Computed values

orthorhombic SrAu$_2$GeTe$_4$ (I222); DFT-LDA; energy of formation -0.42 eV per atom
NaAg3HfTe4 (P-43m); r2SCAN meta-GGA; hole mass (harmonic mean over directions) 0.509 m_e
monoclinic MoWCoNi$_2$Si$_4$ (C2); PET-MAD-S 1.6 (machine-learned potential); volume 14.0 Å³ per atom
tetragonal LaPdIn$_2$Si (I4mm); DFT (PBEsol); volume 21.8 Å³ per atom
cubic Ba$_2$PbTiO$_6$ (Fm$\bar{3}$m), +3% biaxial strain in the (001) plane; WC; mean electron mass 0.36 electron masses
trigonal Nb$_2$Co$_8$NiTa (P3m1); DFT (PBEsol); density of states within about 0.4 eV of the Fermi level 1.302 states/eV per atom; spin polarisation near the Fermi level -5.84 %; largest spin moment on one atom 0.494 μB
C10H8 (P21/c); r2SCAN+D3(BJ) (remark: doubtful); lattice constant a 7.728 Å [experiment: a = 8.147, b = 6.003, c = 8.293 Å (single crystal, 295 K, synchrotron single-crystal X-ray diffraction, on the paper's own axes)]
tetragonal Ag$_4$Cu$_3$Al (I4/mmm), +3.6% uniaxial strain along [001]; DFT (PBEsol); volume 14.5 Å³ per atom
hexagonal LaRhZn (P$\bar{6}$2m); MS2; density of states within about 0.2 eV of the Fermi level 0.500 states/eV per atom
HfSn$_2$S$_6$, 2D slab, +1.2% biaxial strain in its plane; r2SCAN meta-GGA; electron affinity 5.62 eV
orthorhombic TaSiC$_2$ (Pmm2); DFT (PBEsol); density of states within about 0.2 eV of the Fermi level 0.337 states/eV per atom; mean Fermi velocity 3.930 10⁵ m/s
Fe3Ge (Fm-3m); BEEF-vdW; density of states within about 0.2 eV of the Fermi level 0.748 states/eV per atom; mean Fermi velocity 2.898 10⁵ m/s; spin polarisation near the Fermi level -24.76 %; largest spin moment on one atom 2.537 μB; magnetocrystalline anisotropy (positive for an easy axis) 0.000 meV/atom; magnetocrystalline anisotropy per volume (positive for an easy axis) 0.000 MJ/m³ [experiment: Fe3Ge (Pm-3m): ordered moment = 2.2 μB (for Fe, by magnetisation measurements)]